ordered Mg0.5Zn0.5O (Pmc21), +0.8% [100] uniaxial strain
functional: DFT-PBEsol
remark: without LO-TO splitting
highest zone-center phonon frequency: 549 cm-1

wurtzite InP (P63mc), +4.5% uniaxial strain along [0001]
functional: GFN1-xTB (tight binding)
remark: without LO-TO splitting
highest zone-center phonon frequency: 326 cm-1
experimental value: unstrained InP (zinc blende, F-43m): highest zone-centre phonon 305 cm⁻¹ (single crystal, 300 K, Raman scattering)

ordered Sn0.5Ge0.5O2 (Cmmm), -0.8% [100] uniaxial strain
functional: PET-MAD-S 1.6+D3(BJ) (machine-learned potential)
remark: without LO-TO splitting
highest zone-center phonon frequency: 819 cm-1

Cd3SeTe2 (P3m1)
functional: DFT (LDA)
remark: without LO-TO splitting
highest zone-center phonon frequency: 187 cm-1

zinc-blende CuCl (F-43m), +1.5% biaxial strain in the (110) plane
functional: PBE+D3(BJ)
remark: without LO-TO splitting
highest zone-center phonon frequency: 169 cm-1
experimental value: unstrained CuCl (F-43m): highest zone-centre phonon 166 cm⁻¹ (4.2 K, inelastic neutron scattering)

In3GaSe3S (P3m1), +2.4% biaxial strain in the (0001) plane
functional: PET-OMat-S+D3(BJ) (machine-learned potential)
remark: without LO-TO splitting
highest zone-center phonon frequency: 260 cm-1

ordered InP0.125As0.875 (I-42m)
functional: GFN1-xTB (tight binding)
remark: without LO-TO splitting
highest zone-center phonon frequency: 328 cm-1

NbMo3C2N2 (Pmm2)
functional: PET-MAD-S 1.6 (machine-learned potential)
remark: without LO-TO splitting
highest zone-center phonon frequency: 630 cm-1

ordered Ga0.25Al0.75N (P3m1)
functional: DFT-PBEsol
remark: without LO-TO splitting
highest zone-center phonon frequency: 806 cm-1

1T-RhTe2
functional: DFT (LDA)
remark: without LO-TO splitting
highest zone-center phonon frequency: 203 cm-1

TiCu (P-6m2)
functional: DFT (LDA)
remark: without LO-TO splitting
highest zone-center phonon frequency: 262 cm-1

In2GaN3 (Imm2)
functional: DFT-PBEsol
remark: without LO-TO splitting
highest zone-center phonon frequency: 615 cm-1

Heusler NbRu2Al
functional: PET-MAD-S 1.6 (machine-learned potential)
remark: without LO-TO splitting
highest zone-center phonon frequency: 291 cm-1

Ge7Si (Pmm2)
functional: DFT (LDA)
remark: without LO-TO splitting
highest zone-center phonon frequency: 397 cm-1

CuAlCl4 (P-42c)
functional: DFT-r2SCAN
remark: without LO-TO splitting
highest zone-center phonon frequency: 513 cm-1

L12 LaSn3, +0.75% [001] uniaxial strain
functional: PET-MAD-S 1.6 (machine-learned potential)
remark: without LO-TO splitting
highest zone-center phonon frequency: 127 cm-1

Sn2GeSe6, 2D form
functional: DFT (LDA)
remark: without LO-TO splitting
highest zone-center phonon frequency: 281 cm-1

Ce2ZrSe6 (P-3m1)
functional: DFT-PBEsol
remark: without LO-TO splitting
highest zone-center phonon frequency: 205 cm-1

Ru3Ge (Pm-3m)
functional: PET-OMat-S (machine-learned potential)
remark: without LO-TO splitting
highest zone-center phonon frequency: 210 cm-1

V2Ni (Fm-3m), external pressure of 3 GPa
functional: MEAM (force field)
remark: without LO-TO splitting
highest zone-center phonon frequency: 310 cm-1

B2 PdAl, +0.5% biaxial strain parallel to (110)
functional: MACE-MPA-0 (machine-learned potential)
remark: without LO-TO splitting
highest zone-center phonon frequency: 212 cm-1

2H-Si0.5Ge0.5, -2.25% [1-100] uniaxial strain
functional: PW91
remark: without LO-TO splitting
highest zone-center phonon frequency: 408 cm-1
experimental value: Si0.5Ge0.5 (diamond-type random alloy, Fd-3m): highest zone-centre phonon 490 cm⁻¹ (film, 300 K, Raman scattering)

K2TiCl4Br2 (Imm2)
functional: DFT-PBEsol
remark: without LO-TO splitting
highest zone-center phonon frequency: 347 cm-1

CuZn2InSe4 (I-42m)
functional: DFT (LDA)
remark: without LO-TO splitting
highest zone-center phonon frequency: 232 cm-1